formula & space group & system & experiment & method & remark & result \\
\hline
Hf$_{2}$Ti$_{2}$CN$_{3}$ & Cm & - & - & PET-MAD-S 1.6 (machine-learned potential) & without LO-TO splitting & highest zone-center phonon frequency 636 cm-1 \\
NaBiTe$_{2}$ & P3m1 & - & - & PW91 & - & mean electron effective mass 0.88 m_e \\
Si$_{5}$GeN$_{8}$ & Pm & - & - & GGA-PBEsol & - & lattice constant a 7.700 Å; lattice constant b 2.948 Å; lattice constant c 7.729 Å; density 3.545 g/cm³; mean distance to the nearest neighbour 1.747 Å; β of the conventional cell 119.8 ° \\
Nb4C3Si & P63/mmc & - & - & r2SCAN meta-GGA & - & density of states within about 0.4 eV of the Fermi level 0.385 states/eV per atom \\
NbWMo$_{2}$ & P2/m & under biaxial strain of -2% in the (001) plane & - & GGA-PBE & - & lattice constant a 2.716 Å; lattice constant b 4.417 Å; lattice constant c 5.420 Å; density 12.11 g/cm³; mean distance to the nearest neighbour 2.716 Å; shortest distance from Nb to its first shell of neighbours 2.716 Å \\
SrTiO3 & Amm2 & at 4.5 GPa & SrTiO3 (Pm-3m) at ambient pressure: volume 11.91 Å³/atom (diffraction) & rigid-ion Morse (force field) & - & volume 11.8 Å³/atom \\
Sr$_{2}$TiNbO$_{6}$ & P4/mmm & +3% biaxial strain parallel to (001), zero out-of-plane strain & - & GGA-PBE & - & density of states within about 0.2 eV of the Fermi level 0.232 states/eV per atom; energy relative to the unstrained cell 26.75 meV/atom; mean in-plane stress, positive in tension 10.54 GPa \\
zinc-blende AlP & F-43m & +1% biaxial strain in the (111) plane & unstrained AlP (F-43m): electronic permittivity 7.5 (300 K), refractive index 2.97 (at the band-gap photon energy) & GGA-PBEsol & - & lowest optical phonon at the zone centre (negative if imaginary) 425.1 cm⁻¹; mean electronic relative permittivity 8.356; long-wavelength refractive index (mean over directions) 2.891; birefringence (extraordinary less ordinary index) -0.017 \\
TaWCN & Pmm2 & - & - & rev-vdW-DF2 & - & calculated band gap 0.00 eV \\
PbGe3Si2N8 & Pm & - & - & PBE+D3 & doubtful & hole mass (harmonic mean over directions) 2.572 m_e \\
Zn$_{2}$SSe & P6$_{3}$mc & - & - & GGA-PBEsol & - & volume 20.8 Å³/atom \\
HgGaO$_{2}$ & Cmmm & - & - & SevenNet-l3i5 (machine-learned potential) & without LO-TO splitting & highest zone-center phonon frequency 646 cm-1 \\